Relaxed structures from a DFT study of Cu on Mo's site in MoTe2 (P63/mmc)

They can include metastable forms and reference structures, such as a clean host or a free molecule. Learned potentials proposed many of the starting structures, and made any amorphous part.

A periodic cell (CuMo17Te36, charge -1, net moment 2 μB), relaxed in HSE06 with forces of up to 0.15 eV/Å left:
54
Lattice="10.6266 0 0 5.3133 9.2029 0 0 0 14.1809" pbc="T T T"
Te 5.332 0.969 1.601
Te 12.358 7.217 1.626
Te 8.919 7.212 1.676
Te 7.099 4.096 1.812
Te 10.614 4.169 1.848
Te 5.324 7.152 1.799
Te 1.819 0.993 1.872
Te 3.481 4.06 1.851
Te 8.856 1.03 1.954
Mo 3.749 1.909 3.544
Mo 6.848 1.979 3.543
Mo 5.305 5.108 3.542
Mo 8.839 5.304 3.537
Mo 12.364 5.35 3.537
Mo 14.025 8.018 3.544
Mo 7.212 8.063 3.545
Mo 10.673 8.233 3.541
Cu 10.67 1.967 3.555
Te 8.846 1.023 5.14
Te 1.83 0.982 5.225
Te 3.478 4.063 5.231
Te 10.617 4.147 5.21
Te 7.103 4.098 5.269
Te 5.323 7.15 5.288
Te 8.923 7.203 5.405
Te 5.332 0.967 5.485
Te 12.355 7.21 5.455
Te 3.538 2.047 8.859
Te 10.627 2.049 8.859
Te 7.088 2.05 8.862
Te 5.309 5.11 8.855
Te 8.853 5.112 8.857
Te 12.395 5.111 8.856
Te 7.079 8.18 8.858
Te 10.624 8.182 8.871
Te 14.174 8.184 8.859
Mo 1.774 1.026 10.632
Mo 5.316 1.035 10.634
Mo 8.863 1.03 10.632
Mo 3.542 4.095 10.632
Mo 7.085 4.099 10.632
Mo 10.628 4.098 10.633
Mo 5.316 7.158 10.632
Mo 8.853 7.159 10.632
Mo 12.407 7.159 10.63
Te 3.537 2.047 12.406
Te 7.09 2.05 12.404
Te 10.627 2.048 12.405
Te 5.308 5.111 12.409
Te 8.852 5.112 12.408
Te 12.396 5.112 12.407
Te 7.079 8.181 12.405
Te 10.626 8.179 12.393
Te 14.173 8.183 12.403

A periodic cell (CuMo17Te36, charge -2, net moment 1 μB), relaxed in HSE06 with forces of up to 0.21 eV/Å left:
54
Lattice="10.6266 0 0 5.3133 9.2029 0 0 0 14.1809" pbc="T T T"
Te 5.35 0.958 1.598
Te 8.915 7.177 1.706
Te 12.364 7.197 1.674
Te 1.887 0.961 1.813
Te 7.087 4.1 1.812
Te 10.581 4.136 1.803
Te 5.315 7.15 1.81
Te 8.826 1.057 1.87
Te 3.443 4.056 1.868
Cu 10.683 1.036 3.537
Mo 3.776 1.899 3.542
Mo 6.876 1.99 3.544
Mo 5.291 5.1 3.545
Mo 8.851 5.246 3.546
Mo 12.286 5.302 3.546
Mo 7.216 8.072 3.545
Mo 14.041 8.085 3.545
Mo 10.665 8.227 3.545
Te 8.832 1.064 5.213
Te 3.442 4.054 5.221
Te 1.878 0.966 5.266
Te 7.087 4.1 5.278
Te 10.58 4.148 5.305
Te 5.315 7.15 5.281
Te 8.914 7.179 5.385
Te 12.365 7.2 5.417
Te 5.348 0.959 5.49
Te 3.538 2.044 8.862
Te 7.087 2.048 8.868
Te 10.628 2.049 8.864
Te 5.305 5.109 8.858
Te 8.853 5.109 8.851
Te 12.39 5.108 8.852
Te 7.08 8.174 8.862
Te 10.622 8.175 8.872
Te 14.172 8.181 8.86
Mo 1.776 1.022 10.636
Mo 5.315 1.029 10.637
Mo 8.863 1.025 10.636
Mo 3.538 4.092 10.636
Mo 7.085 4.099 10.636
Mo 10.625 4.102 10.638
Mo 8.851 7.149 10.637
Mo 5.313 7.155 10.637
Mo 12.407 7.154 10.634
Te 3.539 2.045 12.411
Te 7.089 2.047 12.407
Te 10.628 2.047 12.409
Te 5.305 5.109 12.414
Te 8.851 5.108 12.422
Te 12.392 5.11 12.418
Te 7.08 8.174 12.41
Te 10.625 8.172 12.4
Te 14.171 8.179 12.411

A periodic cell (CuMo17Te36, charge -3, net moment 2 μB), relaxed in HSE06 with forces of up to 0.16 eV/Å left:
54
Lattice="10.6266 0 0 5.3133 9.2029 0 0 0 14.1809" pbc="T T T"
Te 5.345 0.978 1.621
Te 8.912 7.177 1.716
Te 12.368 7.207 1.674
Te 1.88 0.981 1.778
Te 8.805 1.05 1.82
Te 7.092 4.102 1.813
Te 10.6 4.118 1.817
Te 5.317 7.165 1.815
Te 3.447 4.062 1.869
Cu 10.664 0.989 3.533
Mo 3.751 1.901 3.543
Mo 6.891 1.994 3.544
Mo 5.296 5.109 3.545
Mo 12.292 5.314 3.546
Mo 7.216 8.101 3.542
Mo 14.035 8.101 3.544
Mo 10.667 8.226 3.546
Mo 8.858 5.239 3.55
Te 3.447 4.061 5.22
Te 1.867 0.99 5.293
Te 8.813 1.058 5.257
Te 7.089 4.102 5.279
Te 10.599 4.142 5.31
Te 5.318 7.167 5.274
Te 8.909 7.184 5.375
Te 12.369 7.208 5.417
Te 5.344 0.979 5.467
Te 8.855 5.117 8.845
Te 12.39 5.115 8.846
Te 3.537 2.05 8.855
Te 7.087 2.051 8.859
Te 10.627 2.054 8.871
Te 5.307 5.118 8.868
Te 7.082 8.183 8.853
Te 10.621 8.184 8.876
Te 14.168 8.19 8.85
Mo 1.788 1.021 10.636
Mo 5.314 1.043 10.638
Mo 8.848 1.023 10.636
Mo 3.53 4.094 10.636
Mo 7.097 4.1 10.636
Mo 10.624 4.12 10.637
Mo 5.313 7.176 10.636
Mo 8.845 7.153 10.637
Mo 12.412 7.157 10.633
Te 3.537 2.049 12.42
Te 7.089 2.051 12.417
Te 10.627 2.053 12.401
Te 5.307 5.117 12.404
Te 8.854 5.115 12.427
Te 12.392 5.116 12.423
Te 7.082 8.183 12.419
Te 10.625 8.18 12.396
Te 14.167 8.187 12.418

A periodic cell (CuMo17Te36, charge -4, net moment 1 μB), relaxed in HSE06 with forces of up to 0.17 eV/Å left:
54
Lattice="10.6266 0 0 5.3133 9.2029 0 0 0 14.1809" pbc="T T T"
Te 5.329 0.966 1.62
Te 8.911 7.196 1.681
Te 12.35 7.186 1.69
Te 1.863 0.968 1.826
Te 3.475 4.071 1.846
Te 10.58 4.146 1.774
Te 5.305 7.168 1.811
Te 8.827 1.069 1.876
Te 7.12 4.099 1.857
Cu 10.668 1.045 3.55
Mo 3.739 1.926 3.544
Mo 6.88 1.952 3.55
Mo 5.286 5.131 3.546
Mo 8.904 5.313 3.542
Mo 12.324 5.277 3.541
Mo 7.228 8.071 3.549
Mo 14.033 8.105 3.546
Mo 10.628 8.213 3.545
Te 8.816 1.066 5.223
Te 3.47 4.071 5.24
Te 7.122 4.104 5.237
Te 1.861 0.965 5.267
Te 10.587 4.129 5.298
Te 5.303 7.168 5.283
Te 8.915 7.188 5.409
Te 12.349 7.181 5.397
Te 5.316 0.961 5.473
Te 3.574 2.082 8.82
Te 7.039 2.081 8.797
Te 5.313 5.1 8.836
Te 10.626 2.008 8.924
Te 8.847 5.103 8.857
Te 12.388 5.112 8.855
Te 7.087 8.172 8.871
Te 10.625 8.191 8.885
Te 14.18 8.194 8.89
Mo 1.921 1.044 10.635
Mo 5.322 1.077 10.636
Mo 8.69 1.095 10.634
Mo 3.556 4.098 10.635
Mo 7.062 4.076 10.634
Mo 10.619 4.12 10.639
Mo 5.338 7.087 10.637
Mo 8.858 7.144 10.637
Mo 12.396 7.152 10.635
Te 10.625 2.004 12.348
Te 5.313 5.099 12.435
Te 8.843 5.102 12.417
Te 12.391 5.113 12.416
Te 7.087 8.173 12.401
Te 10.627 8.19 12.386
Te 14.179 8.193 12.381
Te 3.575 2.081 12.452
Te 7.041 2.081 12.473

A periodic cell (CuMo17Te36, charge -3), relaxed in HSE06:
54
Lattice="10.6266 0 0 5.3133 9.2029 0 0 0 14.1809" pbc="T T T"
Te 5.351 0.975 1.636
Te 12.364 7.175 1.7
Te 1.892 0.974 1.807
Te 7.068 4.133 1.781
Te 10.582 4.118 1.815
Te 5.321 7.156 1.796
Te 8.911 7.159 1.754
Te 8.795 1.058 1.871
Te 3.471 4.075 1.857
Cu 10.672 0.996 3.518
Mo 3.736 1.944 3.545
Mo 6.897 2.078 3.545
Mo 5.302 5.122 3.548
Mo 8.827 5.188 3.549
Mo 7.195 8.096 3.542
Mo 14.065 8.078 3.542
Mo 10.666 8.222 3.545
Mo 12.313 5.262 3.554
Te 8.82 1.078 5.192
Te 3.475 4.075 5.244
Te 1.867 0.99 5.251
Te 7.07 4.13 5.31
Te 10.581 4.132 5.305
Te 5.32 7.162 5.295
Te 8.907 7.168 5.339
Te 5.354 0.976 5.448
Te 12.37 7.19 5.395
Te 8.855 5.116 8.845
Te 12.389 5.114 8.848
Te 3.539 2.051 8.858
Te 7.086 2.055 8.866
Te 10.628 2.058 8.866
Te 5.306 5.118 8.855
Te 7.08 8.179 8.86
Te 10.622 8.182 8.872
Te 14.172 8.187 8.858
Mo 1.781 1.028 10.636
Mo 5.313 1.039 10.638
Mo 8.86 1.03 10.637
Mo 3.536 4.097 10.636
Mo 7.087 4.107 10.637
Mo 10.623 4.114 10.64
Mo 5.312 7.162 10.638
Mo 8.848 7.151 10.638
Mo 12.409 7.157 10.634
Te 3.539 2.052 12.417
Te 7.088 2.054 12.411
Te 10.628 2.054 12.409
Te 5.305 5.116 12.418
Te 8.85 5.115 12.431
Te 12.391 5.115 12.424
Te 7.081 8.181 12.413
Te 10.624 8.179 12.402
Te 14.169 8.186 12.414

A periodic cell (CuMo17Te36, charge -1), relaxed in HSE06:
54
Lattice="10.6266 0 0 5.3133 9.2029 0 0 0 14.1809" pbc="T T T"
Te 8.907 7.207 1.642
Te 1.897 0.913 1.734
Te 5.377 0.995 1.703
Te 10.604 4.287 1.7
Te 12.409 7.248 1.728
Te 7.116 4.037 1.813
Te 3.565 4.099 1.8
Te 5.288 7.177 1.798
Te 9.036 1.121 2.201
Cu 11.363 2.495 3.336
Mo 3.665 1.968 3.501
Mo 12.393 5.247 3.489
Mo 8.763 5.328 3.529
Mo 7.192 7.984 3.533
Mo 6.935 1.995 3.626
Mo 5.361 5.13 3.552
Mo 14.102 8.064 3.627
Mo 10.596 8.186 3.55
Te 1.715 0.985 5.14
Te 10.571 4.097 5.149
Te 3.516 4.076 5.221
Te 7.12 4.095 5.315
Te 5.341 7.146 5.337
Te 5.245 0.977 5.424
Te 12.329 7.128 5.394
Te 8.885 7.192 5.434
Te 8.631 0.88 5.489
Te 14.172 8.177 8.85
Te 3.535 2.046 8.862
Te 7.082 2.046 8.852
Te 10.629 2.048 8.861
Te 5.309 5.107 8.859
Te 8.856 5.109 8.864
Te 12.397 5.106 8.861
Te 7.078 8.184 8.864
Te 10.625 8.182 8.867
Mo 1.773 1.029 10.64
Mo 5.316 1.033 10.633
Mo 8.858 1.024 10.621
Mo 3.545 4.091 10.636
Mo 7.085 4.091 10.634
Mo 10.632 4.095 10.639
Mo 5.312 7.156 10.633
Mo 8.855 7.161 10.633
Mo 12.408 7.157 10.629
Te 3.543 2.046 12.413
Te 7.091 2.04 12.403
Te 10.618 2.042 12.408
Te 5.312 5.109 12.41
Te 8.849 5.11 12.404
Te 12.401 5.114 12.41
Te 7.077 8.176 12.402
Te 10.631 8.18 12.396
Te 14.169 8.185 12.403

A periodic cell (CuMo17Te36, charge -1), relaxed in HSE06 with forces of up to 0.17 eV/Å left:
54
Lattice="10.6266 0 0 5.3133 9.2029 0 0 0 14.1809" pbc="T T T"
Te 1.861 0.91 1.749
Te 5.362 0.992 1.71
Te 10.585 4.246 1.727
Te 8.911 7.193 1.681
Te 12.392 7.227 1.71
Te 3.509 4.073 1.808
Te 7.096 4.072 1.816
Te 5.301 7.163 1.813
Te 9.04 1.12 2.06
Cu 11.249 2.42 3.436
Mo 3.622 1.944 3.522
Mo 12.349 5.241 3.517
Mo 8.816 5.28 3.543
Mo 7.201 8.053 3.545
Mo 6.956 2.005 3.589
Mo 5.304 5.101 3.55
Mo 14.072 8.076 3.589
Mo 10.641 8.193 3.551
Te 3.482 4.059 5.244
Te 1.767 0.96 5.267
Te 8.833 0.994 5.258
Te 7.091 4.103 5.305
Te 10.582 4.138 5.272
Te 5.326 7.142 5.31
Te 5.274 0.987 5.403
Te 12.342 7.144 5.4
Te 8.898 7.184 5.411
Te 3.539 2.045 8.859
Te 7.089 2.045 8.855
Te 10.63 2.048 8.864
Te 5.309 5.109 8.855
Te 8.858 5.111 8.858
Te 12.397 5.11 8.858
Te 7.084 8.183 8.859
Te 10.628 8.183 8.865
Te 14.171 8.184 8.854
Mo 1.777 1.026 10.637
Mo 5.319 1.032 10.631
Mo 8.861 1.027 10.63
Mo 3.545 4.092 10.634
Mo 7.087 4.093 10.628
Mo 10.631 4.098 10.637
Mo 5.316 7.16 10.628
Mo 8.857 7.16 10.631
Mo 12.408 7.16 10.63
Te 3.545 2.045 12.411
Te 7.09 2.046 12.404
Te 10.625 2.045 12.407
Te 5.312 5.112 12.405
Te 8.851 5.112 12.406
Te 12.401 5.116 12.409
Te 7.082 8.176 12.405
Te 10.631 8.182 12.397
Te 14.172 8.183 12.403

A periodic cell (CuMo17Te36, charge -1, net moment 4 μB), relaxed in HSE06:
54
Lattice="10.6266 0 0 5.3133 9.2029 0 0 0 14.1809" pbc="T T T"
Te 5.324 0.98 1.661
Te 8.896 7.191 1.685
Te 12.374 7.199 1.679
Te 1.821 0.991 1.828
Te 3.511 4.073 1.839
Te 7.097 4.086 1.787
Te 10.611 4.143 1.838
Te 5.315 7.169 1.783
Te 8.827 1.019 1.854
Mo 3.697 1.935 3.543
Mo 6.922 2.006 3.542
Cu 10.666 2.01 3.545
Mo 5.337 5.126 3.541
Mo 8.807 5.279 3.54
Mo 12.384 5.301 3.54
Mo 7.188 8.076 3.543
Mo 14.091 8.08 3.543
Mo 10.648 8.197 3.542
Te 8.824 1.017 5.233
Te 3.51 4.074 5.244
Te 10.611 4.138 5.238
Te 1.822 0.989 5.26
Te 7.099 4.086 5.294
Te 5.315 7.167 5.303
Te 5.325 0.978 5.424
Te 8.898 7.187 5.398
Te 12.373 7.194 5.404
Te 3.539 2.047 8.856
Te 7.085 2.047 8.857
Te 10.625 2.046 8.862
Te 5.311 5.112 8.863
Te 8.854 5.112 8.856
Te 12.396 5.11 8.854
Te 7.082 8.182 8.857
Te 10.626 8.184 8.871
Te 14.169 8.184 8.855
Mo 1.778 1.024 10.632
Mo 5.316 1.037 10.634
Mo 8.855 1.025 10.632
Mo 3.539 4.091 10.632
Mo 7.091 4.093 10.633
Mo 10.629 4.1 10.632
Mo 5.315 7.167 10.631
Mo 8.851 7.157 10.632
Mo 12.409 7.156 10.631
Te 3.538 2.046 12.409
Te 7.087 2.046 12.409
Te 10.625 2.046 12.402
Te 5.311 5.113 12.402
Te 8.854 5.111 12.408
Te 12.396 5.111 12.409
Te 7.082 8.181 12.407
Te 10.628 8.179 12.393
Te 14.169 8.182 12.407

A periodic cell (CuMo17Te36, charge -1), relaxed in HSE06:
54
Lattice="10.6266 0 0 5.3133 9.2029 0 0 0 14.1809" pbc="T T T"
Te 5.331 0.96 1.609
Te 12.349 7.21 1.62
Te 8.919 7.202 1.665
Te 3.479 4.058 1.843
Te 7.097 4.094 1.815
Te 5.321 7.16 1.811
Te 1.822 0.982 1.867
Te 8.865 1.028 1.946
Te 10.615 4.164 1.86
Mo 3.748 1.912 3.542
Mo 6.864 1.972 3.542
Cu 10.666 2.024 3.544
Mo 5.297 5.102 3.542
Mo 8.84 5.311 3.541
Mo 12.378 5.357 3.541
Mo 14.003 8.029 3.542
Mo 7.239 8.064 3.543
Mo 10.662 8.212 3.542
Te 8.862 1.029 5.139
Te 1.823 0.982 5.218
Te 3.478 4.058 5.24
Te 10.615 4.163 5.221
Te 7.098 4.094 5.267
Te 5.32 7.16 5.274
Te 8.92 7.201 5.418
Te 5.33 0.96 5.474
Te 12.35 7.21 5.464
Te 3.539 2.047 8.858
Te 7.088 2.049 8.86
Te 10.628 2.048 8.86
Te 5.309 5.11 8.855
Te 8.852 5.111 8.857
Te 12.396 5.11 8.856
Te 7.079 8.179 8.857
Te 10.623 8.181 8.874
Te 14.174 8.184 8.858
Mo 1.776 1.024 10.632
Mo 5.317 1.035 10.634
Mo 8.861 1.028 10.632
Mo 3.542 4.093 10.632
Mo 7.085 4.096 10.633
Mo 10.628 4.099 10.633
Mo 5.316 7.158 10.632
Mo 8.849 7.156 10.632
Mo 12.408 7.157 10.631
Te 3.538 2.046 12.407
Te 7.09 2.048 12.406
Te 10.628 2.047 12.404
Te 5.309 5.112 12.41
Te 8.851 5.111 12.408
Te 12.396 5.111 12.407
Te 7.079 8.18 12.406
Te 10.625 8.178 12.391
Te 14.173 8.183 12.404

A periodic cell (CuMo17Te36, charge +1), relaxed in HSE06 with forces of up to 0.11 eV/Å left:
54
Lattice="10.6266 0 0 5.3133 9.2029 0 0 0 14.1809" pbc="T T T"
Te 5.357 0.968 1.572
Te 12.362 7.224 1.575
Te 8.94 7.209 1.678
Te 3.459 4.045 1.837
Te 7.072 4.103 1.785
Te 5.316 7.134 1.78
Te 1.83 0.989 1.939
Te 10.631 4.166 1.925
Te 8.835 1.005 1.994
Mo 3.822 1.923 3.541
Mo 6.822 2.026 3.542
Cu 10.68 2.094 3.544
Mo 5.279 5.092 3.541
Mo 8.77 5.282 3.542
Mo 12.431 5.421 3.543
Mo 7.181 8.011 3.542
Mo 14.025 7.956 3.541
Mo 10.692 8.227 3.542
Te 1.828 0.989 5.149
Te 8.833 1.008 5.091
Te 3.459 4.045 5.247
Te 10.634 4.171 5.157
Te 7.073 4.103 5.298
Te 5.313 7.132 5.303
Te 8.941 7.208 5.406
Te 5.349 0.969 5.511
Te 12.366 7.233 5.508
Te 3.537 2.044 8.862
Te 7.089 2.048 8.864
Te 10.626 2.043 8.861
Te 5.308 5.107 8.857
Te 8.849 5.109 8.861
Te 12.396 5.108 8.86
Te 7.079 8.177 8.861
Te 10.625 8.184 8.877
Te 14.177 8.183 8.86
Mo 1.772 1.024 10.633
Mo 5.317 1.037 10.635
Mo 8.864 1.028 10.633
Mo 3.543 4.092 10.632
Mo 7.082 4.095 10.633
Mo 10.627 4.092 10.63
Mo 5.316 7.153 10.631
Mo 8.852 7.157 10.632
Mo 12.41 7.158 10.629
Te 3.536 2.046 12.405
Te 7.09 2.049 12.405
Te 10.626 2.046 12.403
Te 5.306 5.11 12.408
Te 8.85 5.109 12.402
Te 12.395 5.109 12.402
Te 7.079 8.176 12.403
Te 10.628 8.178 12.386
Te 14.175 8.181 12.4

A periodic cell (CuMo17Te36, charge -2, net moment 3 μB), relaxed in HSE06 with forces of up to 0.17 eV/Å left:
54
Lattice="10.6266 0 0 5.3133 9.2029 0 0 0 14.1809" pbc="T T T"
Te 5.333 0.975 1.623
Te 8.92 7.175 1.7
Te 12.364 7.205 1.657
Te 1.884 1 1.788
Te 8.767 1.04 1.814
Te 7.081 4.103 1.808
Te 5.322 7.179 1.819
Te 3.474 4.072 1.859
Te 10.62 4.061 1.933
Cu 10.645 0.972 3.535
Mo 3.745 1.917 3.545
Mo 6.87 1.995 3.544
Mo 5.301 5.119 3.545
Mo 7.23 8.109 3.542
Mo 14.019 8.095 3.543
Mo 10.669 8.211 3.546
Mo 8.831 5.257 3.551
Mo 12.34 5.333 3.55
Te 3.476 4.071 5.235
Te 10.62 4.096 5.195
Te 1.875 1.004 5.292
Te 8.776 1.046 5.265
Te 7.077 4.101 5.285
Te 5.321 7.182 5.268
Te 8.916 7.185 5.392
Te 12.369 7.215 5.435
Te 5.334 0.977 5.467
Te 10.626 2.049 8.866
Te 3.538 2.052 8.858
Te 7.087 2.053 8.86
Te 5.308 5.118 8.863
Te 8.853 5.116 8.856
Te 12.393 5.116 8.854
Te 7.081 8.183 8.855
Te 10.623 8.187 8.875
Te 14.17 8.19 8.853
Mo 1.782 1.023 10.635
Mo 5.316 1.044 10.637
Mo 8.854 1.027 10.636
Mo 3.535 4.097 10.635
Mo 7.09 4.1 10.636
Mo 10.628 4.107 10.634
Mo 5.314 7.172 10.635
Mo 8.848 7.159 10.636
Mo 12.411 7.161 10.633
Te 3.536 2.051 12.414
Te 7.088 2.053 12.414
Te 10.627 2.05 12.403
Te 5.307 5.118 12.407
Te 8.854 5.114 12.414
Te 12.392 5.116 12.414
Te 7.081 8.183 12.416
Te 10.626 8.183 12.396
Te 14.169 8.188 12.414

A periodic cell (CuMo17Te36, charge -2, net moment 1 μB), relaxed in HSE06:
54
Lattice="10.6266 0 0 5.3133 9.2029 0 0 0 14.1809" pbc="T T T"
Te 5.34 0.962 1.599
Te 8.906 7.194 1.692
Te 12.359 7.203 1.675
Te 1.872 0.971 1.83
Te 7.1 4.095 1.822
Te 10.585 4.161 1.784
Te 5.311 7.151 1.809
Te 8.836 1.059 1.874
Te 3.451 4.059 1.859
Mo 3.771 1.909 3.546
Mo 6.873 1.97 3.545
Mo 5.288 5.103 3.545
Mo 8.862 5.276 3.539
Mo 12.299 5.305 3.54
Mo 7.214 8.071 3.55
Mo 14.037 8.086 3.548
Mo 10.65 8.23 3.545
Cu 10.685 1.183 3.551
Te 8.83 1.056 5.221
Te 3.448 4.061 5.228
Te 1.877 0.966 5.27
Te 7.103 4.096 5.263
Te 10.586 4.147 5.288
Te 5.309 7.147 5.287
Te 8.911 7.183 5.397
Te 12.357 7.197 5.413
Te 5.34 0.961 5.491
Te 3.538 2.048 8.863
Te 7.086 2.051 8.867
Te 10.627 2.054 8.863
Te 5.306 5.112 8.855
Te 8.853 5.112 8.852
Te 12.389 5.111 8.852
Te 7.078 8.178 8.863
Te 10.622 8.178 8.872
Te 14.171 8.184 8.861
Mo 1.773 1.027 10.636
Mo 5.316 1.03 10.637
Mo 8.862 1.03 10.635
Mo 3.539 4.097 10.635
Mo 7.083 4.102 10.636
Mo 10.625 4.105 10.639
Mo 5.312 7.155 10.636
Mo 8.851 7.153 10.637
Mo 12.405 7.156 10.634
Te 3.539 2.048 12.409
Te 7.089 2.05 12.408
Te 10.627 2.051 12.411
Te 5.305 5.112 12.417
Te 8.85 5.112 12.422
Te 12.393 5.113 12.419
Te 7.078 8.178 12.409
Te 10.625 8.175 12.4
Te 14.17 8.182 12.409

A periodic cell (CuMo17Te36, net moment 1 μB), relaxed in HSE06 with forces of up to 0.17 eV/Å left:
54
Lattice="10.6266 0 0 5.3133 9.2029 0 0 0 14.1809" pbc="T T T"
Te 5.34 0.976 1.64
Te 12.355 7.201 1.648
Te 8.918 7.206 1.675
Te 3.491 4.068 1.846
Te 7.094 4.09 1.787
Te 10.607 4.185 1.825
Te 5.319 7.15 1.789
Te 1.804 0.968 1.86
Te 8.865 1.015 1.941
Mo 3.72 1.907 3.54
Mo 6.919 2.019 3.543
Cu 10.637 2.095 3.54
Mo 5.331 5.113 3.542
Mo 8.814 5.284 3.54
Mo 12.362 5.314 3.543
Mo 7.203 8.036 3.546
Mo 14.05 8.028 3.541
Mo 10.66 8.213 3.542
Te 8.865 1.019 5.141
Te 1.793 0.971 5.219
Te 3.49 4.068 5.238
Te 7.096 4.09 5.296
Te 10.61 4.194 5.264
Te 5.318 7.148 5.297
Te 5.333 0.975 5.444
Te 8.922 7.197 5.41
Te 12.36 7.206 5.436
Te 3.539 2.044 8.859
Te 7.086 2.046 8.861
Te 10.627 2.045 8.861
Te 5.31 5.108 8.859
Te 8.852 5.111 8.861
Te 12.397 5.11 8.858
Te 7.081 8.178 8.859
Te 10.627 8.182 8.87
Te 14.173 8.182 8.861
Mo 1.775 1.025 10.632
Mo 5.316 1.033 10.633
Mo 8.862 1.027 10.632
Mo 3.543 4.091 10.632
Mo 7.087 4.093 10.633
Mo 10.629 4.096 10.632
Mo 5.317 7.157 10.631
Mo 8.855 7.159 10.632
Mo 12.407 7.158 10.631
Te 3.538 2.044 12.407
Te 7.088 2.045 12.404
Te 10.627 2.045 12.402
Te 5.309 5.109 12.405
Te 8.853 5.11 12.405
Te 12.397 5.11 12.405
Te 7.081 8.178 12.403
Te 10.628 8.178 12.393
Te 14.172 8.18 12.402

A periodic cell (CuMo17Te36, charge +3), relaxed in DD-RSH-CAM:
54
Lattice="10.6266 0 0 5.3133 9.2029 0 0 0 14.1809" pbc="T T T"
Te 5.328 0.972 1.612
Te 8.934 7.209 1.599
Te 12.358 7.201 1.611
Te 3.534 4.087 1.792
Te 7.102 4.097 1.779
Te 5.325 7.174 1.779
Te 1.85 0.964 1.94
Te 8.818 0.996 1.948
Te 10.621 4.199 1.945
Mo 3.791 2.007 3.547
Mo 6.862 2.025 3.546
Cu 10.658 2.068 3.546
Mo 5.325 5.125 3.549
Mo 8.737 5.372 3.546
Mo 12.501 5.359 3.55
Mo 7.241 7.954 3.549
Mo 10.642 8.19 3.548
Mo 14.042 7.989 3.551
Te 8.818 0.999 5.149
Te 1.85 0.966 5.156
Te 10.619 4.2 5.152
Te 3.534 4.083 5.305
Te 7.106 4.093 5.314
Te 5.328 7.171 5.322
Te 5.328 0.971 5.481
Te 8.936 7.203 5.496
Te 12.358 7.199 5.488
Te 5.302 5.102 8.847
Te 14.164 8.172 8.85
Te 3.528 2.039 8.853
Te 7.076 2.042 8.851
Te 10.615 2.035 8.85
Te 8.842 5.1 8.854
Te 12.391 5.099 8.852
Te 7.07 8.176 8.853
Te 10.62 8.18 8.871
Mo 1.76 1.024 10.63
Mo 5.31 1.034 10.628
Mo 8.852 1.021 10.627
Mo 3.541 4.089 10.627
Mo 7.074 4.089 10.63
Mo 10.622 4.081 10.624
Mo 5.307 7.147 10.623
Mo 12.405 7.15 10.626
Mo 8.844 7.152 10.626
Te 3.529 2.043 12.403
Te 7.078 2.042 12.405
Te 10.613 2.037 12.404
Te 5.302 5.105 12.407
Te 8.845 5.101 12.4
Te 12.387 5.101 12.402
Te 7.07 8.171 12.399
Te 10.622 8.173 12.383
Te 14.164 8.171 12.401

A periodic cell (CuMo17Te36, charge +2, net moment 1 μB), relaxed in DD-RSH-CAM:
54
Lattice="10.6266 0 0 5.3133 9.2029 0 0 0 14.1809" pbc="T T T"
Te 5.322 0.968 1.6
Te 12.346 7.2 1.599
Te 8.924 7.203 1.654
Te 3.503 4.069 1.798
Te 7.078 4.094 1.785
Te 5.307 7.152 1.778
Te 1.82 0.989 1.922
Te 10.627 4.165 1.913
Te 8.797 0.987 1.959
Mo 3.772 1.977 3.542
Mo 6.834 2.02 3.543
Cu 10.641 2.076 3.544
Mo 5.287 5.104 3.543
Mo 8.779 5.303 3.544
Mo 12.461 5.356 3.543
Mo 7.192 8.018 3.541
Mo 14.023 7.968 3.542
Mo 10.667 8.208 3.543
Te 8.797 0.987 5.126
Te 1.82 0.989 5.165
Te 10.627 4.166 5.17
Te 3.503 4.068 5.287
Te 7.079 4.093 5.299
Te 5.309 7.15 5.308
Te 8.924 7.204 5.431
Te 5.32 0.965 5.484
Te 12.349 7.2 5.487
Te 3.536 2.046 8.859
Te 7.086 2.048 8.859
Te 10.624 2.042 8.858
Te 5.311 5.109 8.856
Te 8.852 5.109 8.858
Te 12.398 5.108 8.858
Te 7.08 8.18 8.859
Te 10.628 8.185 8.874
Te 14.173 8.181 8.857
Mo 1.77 1.028 10.634
Mo 5.318 1.039 10.634
Mo 8.862 1.028 10.632
Mo 3.546 4.094 10.633
Mo 7.086 4.096 10.634
Mo 10.629 4.09 10.63
Mo 5.317 7.158 10.631
Mo 8.855 7.159 10.632
Mo 12.412 7.158 10.631
Te 3.537 2.047 12.407
Te 7.088 2.049 12.409
Te 10.623 2.044 12.407
Te 5.31 5.111 12.408
Te 8.853 5.108 12.406
Te 12.396 5.107 12.405
Te 7.08 8.179 12.405
Te 10.63 8.18 12.39
Te 14.172 8.18 12.406

A periodic cell (CuMo17Te36, charge +1, net moment 2 μB), relaxed in DD-RSH-CAM:
54
Lattice="10.6266 0 0 5.3133 9.2029 0 0 0 14.1809" pbc="T T T"
Te 5.326 0.962 1.597
Te 8.917 7.195 1.645
Te 12.347 7.21 1.609
Te 3.519 4.078 1.839
Te 7.095 4.09 1.778
Te 5.314 7.156 1.767
Te 1.827 0.991 1.92
Te 8.81 0.996 1.948
Te 10.625 4.152 1.911
Mo 3.775 1.94 3.543
Mo 6.857 2.016 3.542
Cu 10.646 2.07 3.544
Mo 5.344 5.13 3.542
Mo 8.788 5.314 3.545
Mo 12.412 5.367 3.542
Mo 7.207 8.015 3.539
Mo 14.053 7.995 3.542
Mo 10.651 8.209 3.542
Te 8.809 0.996 5.137
Te 1.823 0.996 5.162
Te 3.518 4.08 5.246
Te 10.623 4.159 5.177
Te 7.093 4.087 5.307
Te 5.317 7.155 5.317
Te 8.913 7.203 5.439
Te 5.328 0.959 5.487
Te 12.349 7.207 5.476
Te 3.536 2.046 8.857
Te 7.087 2.047 8.859
Te 10.625 2.042 8.856
Te 5.311 5.109 8.855
Te 8.853 5.109 8.857
Te 12.397 5.107 8.856
Te 7.079 8.181 8.859
Te 10.626 8.182 8.869
Te 14.172 8.181 8.856
Mo 1.771 1.028 10.633
Mo 5.317 1.035 10.633
Mo 8.862 1.028 10.632
Mo 3.546 4.094 10.632
Mo 7.087 4.095 10.633
Mo 10.63 4.09 10.63
Mo 5.317 7.158 10.631
Mo 8.855 7.159 10.632
Mo 12.408 7.157 10.63
Te 3.537 2.047 12.408
Te 7.088 2.047 12.407
Te 10.623 2.045 12.407
Te 5.311 5.111 12.409
Te 8.854 5.108 12.405
Te 12.396 5.107 12.406
Te 7.08 8.18 12.405
Te 10.628 8.179 12.394
Te 14.172 8.18 12.405
